Simulation summary

| Crystal | Space group | Case | lab value | Functional | Remark | Result |
|---|---|---|---|---|---|---|
| VMo4Ge3(101) surface | I4/mcm | 6.5 Å thick film | - | HSE06 | - | density of states within about 0.2 eV of the Fermi level 0.414 states/eV per atom |
| SrPbSe2 | P4/mmm | - | - | r2SCAN | - | hole mass (harmonic mean over directions) 0.163 m_e |
| Li2AgAsS4 | I-42m | (100) surface, 13.9 Å film | - | HSE06 | - | calculated band gap 2.2 eV |
| barium orthothiosilicate (Ba2SiS4) | Ama2 | neutral V_Ba defect (6-fold site), calculated in a cell of 28 atoms | - | DD-PBE0 | - | calculated widest gap near the Fermi level 2.978 eV; calculated gap between filled and empty levels 1.843 eV; net spin moment of the cell 2 μB; largest spin moment on one atom 0.314 μB |
| ordered Zr0.75Ti0.25N | P-1 | C_N defect (next to 1 Ti and 5 Zr), 1 of 16 replaced | - | SevenNet-l3i5 (machine-learned potential) | - | substitution energy 1.5 eV |
| Pb4Cd3SnSe8 | Pm | neutral V_Pb defect (site 3 of 4), 32-atom host supercell, chemical potentials taken from the elemental phases | - | HSE06 | doubtful: it includes the strain energy of another functional's geometry | formation energy 2.1 eV |
| ScBr3 | R-3 | - | optical gap = 3.5 eV (p to d band edge, approximate, optical absorption) | HSE06+D3 | - | calculated smallest direct gap 4.499 eV |
| MnZn2WO6 | R3 | neutral Mn_Zn defect (6-fold site), calculated in a cell of 40 atoms | - | r²SCAN+rVV10 | not the ground state | calculated widest gap near the Fermi level 1.603 eV; calculated gap between filled and empty levels 1.603 eV |
| NbAu2(11-20) surface | P6/mmm | 11.6 Å thick film | - | HLE17 | doubtful: the run may have ended in a false, metastable or unconverged electronic or spin state | density of states within about 0.2 eV of the Fermi level 0.858 states/eV per atom |
| tritin tetraoxide (Sn3O4) | P21/c | Li_Sn defect (6-fold site), 1 of 12 replaced | Sn3O4 (P21/c): band gap = 2.46 eV (powder, nanostructure, UV-vis diffuse reflectance) | PBEsol | - | calculated widest gap near the Fermi level 1.077 eV; calculated gap between filled and empty levels 0.000 eV |
| CaAl2O4 | P21/m | Nb substituting for Al (site 2 of 2), 1 in 8 | - | DD-r²SCANH | - | calculated gap between filled and empty levels 3.979 eV; net spin moment of the cell 2 μB |
| V3Te | Pm-3n | - | - | r2SCAN | - | lattice constant a 4.883 Å |